Simulation summary

orthorhombic As2SiO5 (Cmc21) | PBEsol | calculated smallest direct gap: 3.063 eV
Co2NiAl (Pmmm) | PBE | density of states within about 0.2 eV of the Fermi level: 1.206 states/eV per atom | mean Fermi velocity: 2.063 10⁵ m/s | spin polarisation near the Fermi level: -66.93 % | largest spin moment on one atom: 1.075 μB
trigonal ZrSn4S10 (zirconium tin sulfide) (P-3m1) | PET-OMat-S+D3(BJ) (machine-learned potential) | volume: 22.4 Å³ per atom
rhombohedral AlScGaInO6 (R3), +0.5% [0001] uniaxial strain | CHGNet 0.3.0 (machine-learned potential) | energy relative to the unstrained cell: 0.133 meV/atom | uniaxial stress, positive in tension: 0.776 GPa
CaCu5-type SrCu5 (P6/mmm), -2% biaxial strain in the (0001) plane | LDA | volume: 14.5 Å³ per atom; vs expt.: unstrained SrCu5 (P6/mmm): volume 16.21 Å³/atom (diffraction)
fcc iridium (Fm-3m) | LDA | elastic constant C44: 293.6 GPa | Poisson's ratio (Hill average): 0.243 | longitudinal speed of sound in a polycrystal: 5.673 km/s | transverse speed of sound in a polycrystal: 3.304 km/s | elastic Debye temperature: 454.6 K; vs expt.: C44 256 GPa (fcc, 298 K), Poisson's ratio 0.262 (A1 (fcc)), longitudinal speed of sound 5.38 km/s (298 K), transverse speed of sound 3050 m/s (fcc), Debye temperature 425 K (A1)
rhombohedral MgSiN2 (magnesium silicon nitride) (R3m) | HSE06@PBE | calculated band gap: 3.02 eV; vs expt.: MgSiN2 (wurtzite-type superstructure, orthorhombic, Pna21): band gap 5.6 eV (powder, X-ray absorption and emission spectroscopy)
monoclinic LaTa3O9 (lanthanum tantalum oxide) (C2/m), -0.8% [001] uniaxial strain | PBEsol | lattice constant a: 16.62 Å | lattice constant b: 5.552 Å | lattice constant c: 9.595 Å | density: 7.526 g/cm³ | mean distance to the nearest neighbour: 2.001 Å | shortest distance from La to its first shell of neighbours: 2.605 Å